Computed values

* ordered Sb2Se1.5Te1.5 (Pm), nanosheet, 2 monolayers: PBE+D3(BJ) (remark: doubtful) valence band maximum below the vacuum level 4.52 eV
* AgInS2 (silver indium sulfide) (R-3m): GGA-PBE unit-cell parameter a 3.820 Å, unit-cell parameter c 19.32 Å, theoretical density 5.853 g/cm3, mean nearest-neighbour (NN) spacing 2.703 Å, shortest nearest-neighbor distance 2.675 Å [measured: a = 3.76, c = 19.364 Å (diffraction); AgInS2 (laforetite, I-42d): density 4.92 g/cm³]
* Ga3Al2Sb5 (R3m): GGA-PBE unit-cell parameter a 4.402 Å, unit-cell parameter c 53.84 Å, theoretical density 4.808 g/cm3, mean nearest-neighbour (NN) spacing 2.693 Å, shortest nearest-neighbor distance 2.688 Å
* ordered Ge1.5Sn1.5N4 (R-3m): HSE03 calculated band gap 1.56 eV
* Mo2SSeTe2 (Cm), neutral Te vacancy (site 4 of 4), 24-atom cell: rVV10 average outward relaxation of the first-neighbor shell around the defect -0.046 Å, largest atomic shift in the host crystal 0.079 Å
* HfSnZr2O8, sheet: GGA-PBEsol ΔHf -2.85 eV/atom
* PdAu (R-3m), platinum incorporated on the gold sublattice, 1 out of 16: GGA-PBE (remark: doubtful: it includes the strain energy of another functional's geometry) ΔE_sub 0.36 eV
* NbMoS2Se2 (P-6m2): r2SCAN+rVV10 (remark: doubtful) DOS near EF (about ±0.4 eV) 0.406 states/eV per atom
* PbSnSTe (R3m), (11-20) surface, 8.6 Å film: GGA-PBE (remark: doubtful: it includes the strain energy of another functional's geometry) surface energy 0.19 J/m²
* GeBiSbTe4 (R3m), selenium incorporated on the tellurium sublattice (next to 3 Bi), 1 out of 16: r2SCAN+rVV10 unit-cell parameter a 4.282 Å, mean distance between the dopant and its 3 nearest neighbours 2.870 Å, relative change in mean atomic volume -0.980 %
* R8 Ge (R-3), Ga substituting for Ge (site 1 of 2), 1 in 32: GGA-PBEsol unit-cell parameter a 9.854 Å, unit-cell parameter c 5.860 Å, mean distance between the dopant and its 4 nearest neighbours 2.492 Å, relative change in mean atomic volume -0.255 %
* rutile germanium dioxide (P4_2/mnm), gallium incorporated on the germanium sublattice, 1 out of 8: GGA-PBEsol unit-cell parameter a 4.445 Å, unit-cell parameter c 2.897 Å, mean distance between the dopant and its 6 nearest neighbours 1.952 Å, relative change in mean atomic volume 1.243 %
* bct indium(100) slab, t_film = 10.1 Å: r²SCAN surface energy 0.39 J/m² [measured: In (I4/mmm): mean surface energy 0.6 J/m²]
* AuAgIn (F-43m), neutral gold-on-silver antisite, 24 atoms/cell: GGA-PBEsol (remark: doubtful) DOS near EF (about ±0.4 eV) 0.363 states/eV per atom
* half-Heusler ScAuSn, cadmium incorporated on the gold sublattice, 1 out of 16: r²SCAN unit-cell parameter a 6.476 Å, mean distance between the dopant and its 8 nearest neighbours 2.865 Å, relative change in mean atomic volume 0.553 %
* MgV2O6 (magnesium metavanadate) (C2/m), neutral vanadium-site vacancy, 27 atoms/cell: PBEsol+U net μ_spin per cell 1 Bohr magnetons, largest local magnetic moment (spin contribution) 0.571 Bohr magnetons